Calculated properties

| formula | symmetry | case | method | theoretical minimum direct energy gap [eV] | experimental value |
|---|---|---|---|---|---|
| hexagonal MoSSe | #187 | - | PBE+D3(BJ) | 0.860 | - |
| rhombohedral AlBAs2 | #160 | - | PW91 | 0.456 | - |
| trigonal indium gallium nitride In2GaN3 | #156 | under +1.5% shear between [1-100] and [0001] | PBE0@PBE | 1.725 | - |
| tetragonal silver bismuth chromium oxide AgBiCr2O8 | #82 | - | HSE06 hybrid DFT | 2.338 | - |
| 2H-ScCuO2 | - | under biaxial strain of +2.4% in the (10-10) plane | optB88-vdW | 2.382 | unstrained ScCuO2 (3-layer polytype, R-3m): optical gap = 3.88 eV (powder, UV-vis absorption spectra) |
| monoclinic Mg2Cd2ZnHgTe6 | #5 | under biaxial strain of +0.5% in the (100) plane | DFT-LDA | 0.865 | - |
| LiInBr2I2 | P2/m | -1% biaxial strain in the (100) plane | PBE+D4 | 1.609 | - |
| pyrite-type HInO2 | - | - | HSE06@PBE | 3.275 | HInO2 (Pmn21): optical gap = 3.7 eV (at an unstated temperature, by diffuse reflectance, on a powder) |
| tetragonal BaPbTiSnO6 | #131 | - | GLLB-SC | 4.488 | - |
| α-sodium disulfide | - | - | r2SCAN meta-GGA | 2.127 | - |
| rhombohedral indium aluminum oxide InAlO3 | #146 | biaxially strained by +2.25% in the (0001) plane, cell otherwise fixed | DFT (PBEsol) | 2.172 | - |
| orthorhombic hafnium titanium oxide Hf2TiO6 | #71 | 2 GPa | r²SCAN0 | 4.333 | - |
| magnesium cadmium chloride MgCdCl4 | - | two-dimensional structure | DFT (PBEsol) | 4.335 | - |
| rhombohedral zinc metagermanate | #148 | at the lattice parameters of ZnSnO3 | GLLB-SC | 2.463 | - |
| BN | P-6m2 | - | GLLB-SC | 7.562 | BN (hexagonal (h-BN), P63/mmc): smallest direct gap = 6.45 eV (film, doped, 300 K, photocurrent excitation spectroscopy) |
| tetragonal indium monosulfide | #140 | +1.5% strain applied along the [001] axis | HSE06@PBE | 0.834 | unstrained InS (β, orthorhombic): smallest direct gap = 2.58 eV |
| Cs2AgBiIBr5 | I4mm | at 6 GPa | SCAN | 2.341 | - |
| A-type lanthana | - | 3 GPa | DFT (PBE) | 3.978 | La2O3 (C-form, Ia-3): optical gap = 5.6 eV (film, onset of strong absorption, UV absorption edge) |
| rhombohedral titanium tin sulfide TiSn3S8 | #166 | +1% strain applied along the [1-100] axis | DFT (PBEsol) | 0.446 | - |
| orthorhombic SnGeO4 | #31 | - | GW (G₀W₀@PBEsol) | 2.092 | - |
| ZnCdSn2O6 | R3 | - | GW (G₀W₀@PBE) | 2.667 | - |
| monoclinic magnesium tin zinc selenide Mg6SnZnSe8 | #12 | under biaxial strain of -1% in the (001) plane | HSE06@PBE | 2.179 | - |
| CdI2-type magnesium iodide | - | - | HSE06@PBE | 4.742 | - |
| rock-salt lithium bromide | - | 3 GPa | HSE06@PBE | 6.615 | LiBr (Fm-3m) at ambient pressure: band gap = 7.6 eV |
| cubic cesium mercury sulfide Cs2HgS | #225 | - | r2SCAN meta-GGA | 2.214 | - |
| Mo2SeTe3 | P-6m2 | +0.5% biaxial strain in the (0001) plane | rev-vdW-DF2 | 0.555 | - |
| paraelectric SBT | #139 | 4 GPa | DFT (PBEsol) | 2.453 | SrBi2Ta2O9 (Cmc21) at ambient pressure: band gap = 3.94 eV (photoconductivity) |
| Ti2GeO6 | C222 | +1.2% uniaxial strain along [100] | HSEsol | 5.401 | - |
| Ga2Al3P4As | R3m | - | DFT (PBE) | 1.506 | - |
| rhombohedral Li5NCl2 | #166 | -0.75% strain applied along the [1-100] axis | DFT (PBEsol) | 2.098 | - |
| monoclinic indium aluminum nitride In3AlN4 | #8 | under biaxial strain of -1.5% in the (001) plane | HSE06@PBE | 1.378 | - |
| InAl2As3 | P3m1 | - | PBE0 | 2.313 | - |